First-principles data

KLaZr2O6 (I-42m), +3% biaxial strain in the (100) plane by PBEsol => calculated minimum direct energy gap 3.569 eV
Na2CO3 (C2/m), +3.6% biaxial strain in the (100) plane, other dimensions held by LDA => calculated minimum direct energy gap 3.304 eV
strontium beryllium oxide (SrBe₃O₄) (#190) by r²SCAN => calculated minimum direct energy gap 4.651 eV
GeSi5 (Imm2), at 6 GPa by LDA => calculated minimum direct energy gap 0.887 eV
tungsten oxide (WO₂) (#194) by HSE06@PBE => calculated minimum direct energy gap 2.268 eV
scandium copper indium oxide (ScCu₄In₃O₈) (#12), +0.8% (001) biaxial strain by PBE => calculated minimum direct energy gap 0.672 eV
Zn₇S₄Se₃ (#160), ordered, space group R3m, 14% unlike pairs by PBE0 => calculated minimum direct energy gap 3.183 eV
sodium niobium oxide (NaNbO₃) (#160), +1.5% (0001) biaxial strain by PW91 => calculated minimum direct energy gap 3.250 eV [measured: unstrained NaNbO3 (Pbcm): smallest direct gap = 4.45 eV (295 K, spectroscopic ellipsometry)]
GaYBN₃ (#156) by PBEsol => calculated minimum direct energy gap 1.749 eV
PbSrTi2O6 (Fm-3m) by PW91 => calculated minimum direct energy gap 1.912 eV
rubidium mercury fluoride (RbHgF₃) (#221), +1% (001) biaxial strain by PBE => calculated minimum direct energy gap 2.546 eV
lead zirconium oxide (PbZrO₃) (#38) by HSE06 => calculated minimum direct energy gap 4.007 eV
TiWO5 (I4mm), on the lattice of SnWO5 by HSE06 => calculated minimum direct energy gap 1.883 eV
AsSbSe₂Te, two-dimensional (2D) nanosheet by HSE06 => calculated minimum direct energy gap 1.383 eV
Zn₂Ge₂N₃Cl₃ (#146) by PBEsol => calculated minimum direct energy gap 1.316 eV
aluminum oxide (Al₂O₃) (#160) by r²SCAN => calculated minimum direct energy gap 4.836 eV [measured: Al2O3 (hR10, R-3c): band gap = 8.7 eV (ceramic, >99% purity)]
Ga2CS (P3m1) by HSE06@PBE => calculated minimum direct energy gap 1.890 eV
alpha-HfNBr, P = 6 GPa by GLLB-SC => calculated minimum direct energy gap 3.717 eV
InB₃N₄ (#44), P = 3 GPa by rev-vdW-DF2 => calculated minimum direct energy gap 1.003 eV
AlBP₂ (#160) by HSE06@PBE => calculated minimum direct energy gap 2.373 eV
tungsten molybdenum selenide (WMo₃Se₈) (#25), -1.2% (010) biaxial strain by rev-vdW-DF2 => calculated minimum direct energy gap 1.038 eV
Ge2Sc2S2Te3 (Cm) by LDA => calculated minimum direct energy gap 0.753 eV
Al₂PSb (#115), +1.2% uniaxial deformation along [100] by rev-vdW-DF2 => calculated minimum direct energy gap 0.595 eV
B3 MgO by PBE0@PBE => calculated minimum direct energy gap 6.118 eV [measured: MgO (NaCl type, Fm-3m): band gap = 8.0 eV]